Formula & Symmetry & System & Theory & Result & observed \\
\hline
orthorhombic NiGe & Pnma & +3% uniaxial strain along [010] & SevenNet-0 (machine-learned potential) & cell volume per atom 13.7 Å^3/atom & unstrained NiGe (Pnma): volume 13.40 Å³/atom (diffraction) \\
ordered PbSe0.25Te0.75 & Cmmm & - & PBEsol & unit-cell parameter a 8.992 Å; b lattice parameter 12.73 Å; c lattice constant 4.497 Å; theoretical density 8.328 g/cm³; avg. NN distance rNN 3.143 Å & - \\
CaMgAg & I4mm & - & HSE12s & average Fermi velocity 6.128 10⁵ m/s & - \\
RbBrF6 (rubidium hexafluoridobromate(V)) & R-3m & +3% biaxial strain in the (10-10) plane & HSE06 & c lattice constant 8.041 Å; theoretical density 3.162 g/cm³; avg. NN distance rNN 1.999 Å; minimum first-shell coordination distance d_min of F 1.860 Å; longest F–X distance (X = first-shell neighbor) 1.863 Å; out-of-plane strain ε⊥ for the (10-10) orientation -1.704 % & - \\